vanadium diselenide, two-dimensional crystal, both in-plane lattice constants changed by +0.5% by DFT-PBEsol (remark: not the ground state) -> calculated VBM–CBM gap 0.0 eV
delafossite CuLaO2, +0.75% equibiaxial strain in (0001) by HSE06+D3(BJ) -> calculated VBM–CBM gap 3.9 eV
Ga6Se7 (P21/m) by HSE06@PBE -> calculated VBM–CBM gap 1.2 eV
TaSbO5 (Cmmm, no. 65), P = 20 GPa by HSE06@PBE -> calculated VBM–CBM gap 2.8 eV
monoclinic tungsten trioxide (P2_1/c, no. 14), +3% equibiaxial strain in (001) by DFT-PBE -> calculated VBM–CBM gap 1.3 eV; vs experiment: unstrained WO3 (P21/c): band gap = 2.7 eV
MgCdS2 (R3m, no. 160), +0.5% equibiaxial strain in (0001) by HSE06@PBE -> calculated VBM–CBM gap 2.8 eV
calcium titanate (Pm-3m, no. 221), in the unit cell of PbTiO3 by GW (G0W0@PBE) -> calculated VBM–CBM gap 3.1 eV; vs experiment: unstrained CaTiO3 (Pnma): band gap = 3.5 eV (approximate value)
B20 ruthenium monosilicide, -0.75% equibiaxial strain in (001) by GW (G0W0@PBE) (remark: doubtful: the step to a band edge, which was taken from another method's bands, may not hold here) -> calculated VBM–CBM gap 0.4 eV; vs experiment: unstrained RuSi (P213): band gap = 0.31 eV (activated resistivity)
Pt2ZnCdF12 (P-1, no. 2) by DFT-r2SCAN -> calculated VBM–CBM gap 2.5 eV
Au2CsBr3 (Cmcm, no. 63) by HSE06@PBE -> calculated VBM–CBM gap 2.3 eV
NbP (I41md), +1.5% biaxial strain in the (110) plane by DFT-r2SCAN -> calculated VBM–CBM gap 0.0 eV; vs experiment: unstrained NbP (I41md): band gap = 0 eV (a metal, no gap)
Sn3TiS7Se (P3m1, no. 156), uniaxial strain ε = -1.6% along [1-100] by PBE+D3(BJ) -> calculated VBM–CBM gap 0.0 eV
Zn3CdS2Te2 (Cmm2, no. 35), -1% equibiaxial strain in (010) by PBE+D3 -> calculated VBM–CBM gap 0.8 eV
elpasolite dipotassium sodium hexafluoroaluminate, +1% equibiaxial strain in (111) by HSE03 -> calculated VBM–CBM gap 9.0 eV
InScN2 (Cm, no. 8), uniaxial strain ε = -2.25% along [010] by BLYP -> calculated VBM–CBM gap 1.2 eV
SnW3C (Pm-3m, no. 221) by RPBE -> calculated VBM–CBM gap 0.0 eV